First-principles data

At the r2SCAN level, HfNb2Mo5 in No. 139 shows an average volume per atom of 17 Å³/atom.
According to r2SCAN+D4+SOC, InAl3P2Sb2 in No. 160 (+0.5% biaxial strain in the (0001) plane) has an average volume per atom of 26 Å³/atom.
According to PET-MAD-S 1.6 (machine-learned potential), MgHgSe2 in No. 11 has an average volume per atom of 25 Å³/atom.
According to HSE12+SOC, Pd2GeSi in No. 26 has an average volume per atom of 15 Å³/atom.
According to r2SCAN, Ga4P3As in No. 25 has an average volume per atom of 21 Å³/atom.
According to r2SCAN, GaNbO4 in No. 82 (+2% uniaxial strain along [110]) has an average volume per atom of 25 Å³/atom. As measured, unstrained GaNbO4 (C2) has a volume of 12.59 Å³/atom (diffraction).
According to HSE06, Nb4C2SnS in No. 187 has an average volume per atom of 15 Å³/atom.
At the PET-OMat-S (machine-learned potential) level, CsVCl6 in No. 12 shows an average volume per atom of 34 Å³/atom.
At the HSE06+D3(BJ) level, TiSnPtSe6 in No. 8 shows an average volume per atom of 22 Å³/atom.
At the r2SCAN+SOC level, VMoSi3Ge in No. 8 (+3% biaxial strain in the (100) plane) shows an average volume per atom of 14 Å³/atom.
At the r2SCAN+D3(BJ) level, Se2Br in No. 12 shows an average volume per atom of 28 Å³/atom.
At the SCAN level, NbMnFeSn in No. 216 shows an average volume per atom of 14 Å³/atom.